DFT results

| compound | symmetry | system | method | result | experiment |
|---|---|---|---|---|---|
| ordered Ta0.25Nb0.75N | Pm | +0.5% [010] uniaxial strain | PBE | cell parameter a 5.643 Å; unit-cell edge length b 3.240 Å; length of lattice vector c 5.726 Å; theoretical density 8.180 g/cm^3; average nearest-neighbour interatomic distance 2.053 Å | - |
| Ti2NbHfO8 | P422 | - | PBEsol | cell parameter a 5.002 Å; length of lattice vector c 4.838 Å | - |
| Al2InP2As | Imm2 | - | PBEsol | cell parameter a 4.003 Å; unit-cell edge length b 4.020 Å; length of lattice vector c 16.99 Å; theoretical density 3.713 g/cm^3; average nearest-neighbour interatomic distance 2.423 Å | - |
| FeW | Cmmm | - | PBEsol | cell parameter a 3.129 Å; unit-cell edge length b 4.188 Å; length of lattice vector c 4.076 Å; theoretical density 14.90 g/cm^3; average nearest-neighbour interatomic distance 2.569 Å; shortest W nearest-neighbour distance 2.569 Å | - |
| fcc Ca | Fm-3m | P = 8 GPa | PBE | cell parameter a 5.014 Å; theoretical density 2.112 g/cm^3; average nearest-neighbour interatomic distance 3.546 Å; shortest Ca nearest-neighbour distance 3.546 Å; longest Ca–X distance (X = first-shell neighbor) 3.546 Å; ΔV/V -25.25 % | Ca (fc cubic, Fm-3m) at ambient pressure: density = 1.55 g/cm³ (293 K); Ca (fcc, Fm-3m) at ambient pressure: a = 5.57 Å (298 K) |
| MnO2 | P42nm | - | r2SCAN | cell parameter a 4.392 Å; length of lattice vector c 2.863 Å; theoretical density 5.229 g/cm^3; average nearest-neighbour interatomic distance 1.865 Å; shortest O nearest-neighbour distance 1.865 Å; longest O–X distance (X = first-shell neighbor) 1.895 Å | MnO2 (pyrolusite, P42/mnm): density = 5.08 g/cm³ |
| ZrTi2SrO6 | P4/mmm | P = 12 GPa | PBE | cell parameter a 3.827 Å; length of lattice vector c 7.594 Å; theoretical density 5.531 g/cm^3; average nearest-neighbour interatomic distance 2.047 Å; shortest Sr nearest-neighbour distance 2.706 Å; longest Sr–X distance (X = first-shell neighbor) 2.832 Å | - |
| NiCo3Fe | Cm | - | PBEsol | cell parameter a 8.135 Å; unit-cell edge length b 2.453 Å; length of lattice vector c 6.040 Å; theoretical density 9.184 g/cm^3; average nearest-neighbour interatomic distance 2.443 Å; angle β between the conventional lattice vectors a and c 119.1 ° | - |
| ordered WSe0.25Te1.75 | P3m1 | biaxial ε∥ = -2%, (0001) plane | rev-vdW-DF2 | cell parameter a 3.435 Å; length of lattice vector c 28.25 Å; theoretical density 9.818 g/cm^3; average nearest-neighbour interatomic distance 2.696 Å; shortest Te nearest-neighbour distance 2.721 Å; longest Te–X distance (X = first-shell neighbor) 2.729 Å | - |
| NiScO3 | P4mm | P = 1.5 GPa | PBEsol | cell parameter a 3.565 Å; length of lattice vector c 4.048 Å; theoretical density 4.895 g/cm^3; average nearest-neighbour interatomic distance 1.898 Å; shortest O nearest-neighbour distance 1.814 Å; longest O–X distance (X = first-shell neighbor) 1.911 Å | - |
| S | Pm-3m | - | PBE | cell parameter a 2.577 Å; theoretical density 3.110 g/cm^3; average nearest-neighbour interatomic distance 2.577 Å; shortest S nearest-neighbour distance 2.577 Å; longest S–X distance (X = first-shell neighbor) 2.577 Å | S (rhombic α, Fddd): density = 2.07 g/cm³ (293 K) |
| NbTi2Zr2N5 | Immm | P = 16 GPa | PBEsol | cell parameter a 3.047 Å; unit-cell edge length b 4.335 Å; length of lattice vector c 15.27 Å; theoretical density 7.264 g/cm^3; average nearest-neighbour interatomic distance 2.132 Å; shortest Ti nearest-neighbour distance 2.114 Å | - |
| Ag3Sb | Pmmn | biaxial ε∥ = +2%, (010) plane | PBEsol | cell parameter a 4.893 Å; unit-cell edge length b 5.793 Å; length of lattice vector c 5.356 Å; theoretical density 9.741 g/cm^3; average nearest-neighbour interatomic distance 2.890 Å; shortest Sb nearest-neighbour distance 2.898 Å | Ag3Sb (Pmmn): a = 4.85, b = 5.99, c = 5.24 Å (diffraction, on the paper's own axes); unstrained Ag3Sb (dyscrasite, Pmm2): density = 9.75 g/cm³ (X-ray density from cell) |
| InYBa2Se5 | Cmc21 | biaxial ε∥ = +1%, (001) plane | r2SCAN | cell parameter a 4.331 Å; unit-cell edge length b 19.19 Å; length of lattice vector c 13.30 Å; theoretical density 5.248 g/cm^3; average nearest-neighbour interatomic distance 2.816 Å; shortest Ba nearest-neighbour distance 3.277 Å | InYBa2Se5 (Cmc21): a = 4.252, b = 18.74, c = 13.271 Å (153 K, diffraction, on the paper's own axes) |
| WNbSe4 | P-6m2 | biaxial ε∥ = +3.6%, (0001) plane | PBE+D3(BJ) | cell parameter a 3.465 Å; length of lattice vector c 12.48 Å; theoretical density 7.583 g/cm^3; average nearest-neighbour interatomic distance 2.587 Å; shortest Se nearest-neighbour distance 2.573 Å; longest Se–X distance (X = first-shell neighbor) 2.602 Å | - |
| Hf2TiSiO8 | Cmm2 | +1% biaxial strain in the (100) plane | PBE | cell parameter a 6.534 Å; unit-cell edge length b 6.682 Å; length of lattice vector c 6.169 Å; theoretical density 6.917 g/cm^3; average nearest-neighbour interatomic distance 1.922 Å; shortest Si nearest-neighbour distance 1.807 Å | - |
| In6Se7 | P21/m | - | r2SCAN | cell parameter a 9.529 Å; unit-cell edge length b 4.097 Å; length of lattice vector c 17.90 Å; theoretical density 6.011 g/cm^3; average nearest-neighbour interatomic distance 2.728 Å; angle β between the conventional lattice vectors a and c 100.9 ° | a = 9.433 Å (on the paper's own axes) |
| ZnCdW2O6 | R32 | -4.5% biaxial strain in the (0001) plane | PBEsol | cell parameter a 5.285 Å; length of lattice vector c 13.93 Å; theoretical density 9.481 g/cm^3; average nearest-neighbour interatomic distance 1.991 Å; shortest Zn nearest-neighbour distance 1.978 Å; longest Zn–X distance (X = first-shell neighbor) 1.978 Å | - |
| Ba2LiRbCl6 | P4/mmm | P = 3 GPa | PBE | cell parameter a 5.744 Å; length of lattice vector c 11.51 Å; theoretical density 2.536 g/cm^3; average nearest-neighbour interatomic distance 3.097 Å | - |
| wurtzite AlN | P63mc | -1.6% biaxial strain in the (0001) plane | LDA | cell parameter a 3.045 Å; length of lattice vector c 5.001 Å; theoretical density 3.390 g/cm^3; average nearest-neighbour interatomic distance 1.862 Å; shortest Al nearest-neighbour distance 1.862 Å; longest Al–X distance (X = first-shell neighbor) 1.886 Å | unstrained AlN (wurtzite, P63mc): a = 3.112, c = 4.981 Å, density = 3.3 g/cm³ (298 K) |
| zinc-blende SiGe | F-43m | - | PBE | cell parameter a 5.612 Å; theoretical density 3.784 g/cm^3; average nearest-neighbour interatomic distance 2.430 Å; shortest Si nearest-neighbour distance 2.430 Å; longest Si–X distance (X = first-shell neighbor) 2.430 Å | - |
| WTiGe | P-62m | biaxial ε∥ = +0.5%, (11-20) plane | r2SCAN | cell parameter a 7.044 Å; length of lattice vector c 3.323 Å; theoretical density 10.67 g/cm^3; average nearest-neighbour interatomic distance 2.593 Å; shortest W nearest-neighbour distance 2.497 Å; longest W–X distance (X = first-shell neighbor) 2.618 Å | - |
| CdKSb | P4/nmm | +1.5% [110] uniaxial strain | r2SCAN | cell parameter a 4.854 Å; length of lattice vector c 8.246 Å; theoretical density 4.672 g/cm^3; average nearest-neighbour interatomic distance 3.176 Å; shortest Sb nearest-neighbour distance 2.980 Å; longest Sb–X distance (X = first-shell neighbor) 2.980 Å | unstrained CdKSb (tetragonal, P4/nmm): a = 4.778, c = 8.277 Å (powder XRD) |
| GaAlP2 | R3m | +1.5% biaxial strain in the (0001) plane | PBEsol | cell parameter a 3.915 Å; length of lattice vector c 18.75 Å; theoretical density 3.175 g/cm^3; average nearest-neighbour interatomic distance 2.366 Å; shortest Ga nearest-neighbour distance 2.364 Å; longest Ga–X distance (X = first-shell neighbor) 2.386 Å | - |